Computed values

Experimentally, GaAs (P63mc) has a highest zone-centre phonon of 267 cm⁻¹ (nanostructure, Raman scattering at room temperature). We ran MACE-MPA-0 (machine-learned potential) on wurtzite gallium monoarsenide (No. 186) (ε_biax = +1% in the (10-10) plane) (remark: without LO-TO splitting) and found that its maximum zone-center phonon frequency (no LO-TO splitting) is 242 cm⁻¹. When Cs2PdI6 (No. 139) is calculated with MACE-MPA-0 (machine-learned potential) (remark: without LO-TO splitting), the maximum zone-center phonon frequency (no LO-TO splitting) is 196 cm⁻¹.